First-principles data

At the PW91 level, Mo1 N2 Nb1 (I41/amd) (remark: doubtful: it includes the strain energy of another functional's geometry) shows an energy relative to the P-6m2 structure of 86.84 meV/atom.

According to DFT-LDA, Ga3 Pb1 (Pm-3m) has a computed band gap of 0.00 eV.

At the PET-OMAD-S (machine-learned potential) level, Hf3 O8 Zr1 (Amm2) (-1.6% strain applied along the [010] axis) shows a volume of 10.9 Å³/atom.

According to PET-OMAD-S (machine-learned potential), Hf2Ti3N5 (R-3m) (+2% uniaxial strain along [0001], other dimensions held) has an energy relative to the unstrained cell of 5.216 meV/atom and a uniaxial stress, positive in tension of 8.132 GPa.

According to HSE06@PBE, K1 Nb1 O2 S1 (P4mm) ((001) plane strained biaxially by +4.5%, remaining dimensions unchanged) has a computed smallest direct gap of 3.421 eV.

At the Stillinger-Weber (force field) level, 10H-ZnS (P63mc) (-2% uniaxial strain along [1-100]) shows an energy relative to the unstrained cell of 1.688 meV/atom and a uniaxial stress, positive in tension of -1.425 GPa.

At the vdW-DF-C09 level, an ultrathin sheet of S1 Se1 Zr1 shows an electron effective mass of 1.03 m_e.

According to DFT (PBEsol), Ag1 Cu2 Ge1 (F-43m) (P = 6 GPa) has a volume of 13.4 Å³/atom.

According to r2SCAN meta-GGA, In6 N5 P1 (P3m1) has a volume of 17.1 Å³/atom.

According to DFT (PBE), cubic LaFeO3 (Pm-3m) (at 7.5 GPa) (remark: doubtful: the k-mesh, or the interpolation on it, may be too coarse) has a volume of 11.1 Å³/atom. Experiment gives LaFeO3 (Pnma) at ambient pressure a volume of 12.14 Å³/atom (275 K, diffraction).

At the DFT (PBE) level, an ultrathin sheet of S3 Se1 W2 shows a formation energy of -0.81 eV/atom.

According to PET-MAD-S 1.6+D3(BJ) (machine-learned potential), Bi1 Ir2 Nb1 S8 (Pmn21) has a bulk modulus of 38 GPa.

According to DFT (PBE), Cd2AlIn3O8 (R-3m) (+1.2% biaxial strain in the (0001) plane) (remark: doubtful) has a hole mass (harmonic mean over directions) of 1.670 m_e.

According to PW91, Br4 Cl2 La1 Sc1 (Pm) (+1.5% [001] uniaxial strain, lateral dimensions fixed) has an electron effective mass of 1.89 m_e.

At the PET-OMat-S+D3(BJ) (machine-learned potential) level, Al1 Na1 Te2 (I4/mcm) shows a formation energy of -0.67 eV/atom.

At the r2SCAN0 level, wurtzite CdSe shows a computed smallest direct gap of 2.421 eV. In experiments on CdSe (P63mc), the band gap is 1.8 eV (295 K).